Calculated properties

We ran DFT (PBEsol) on YNiAl in P-62m, #189 and found that its formation energy per atom is -0.61 eV atom⁻¹.
Measurements on BiVO2(SeO3)2 (P21/c) find a volume of 13.71 Å³/atom (293 K, diffraction). When BiVO2(SeO3)2 in P21/c, #14 is calculated with HSE06 hybrid DFT (remark: it relaxed far from the starting structure), the average volume per atom is 14.5 Å^3/atom.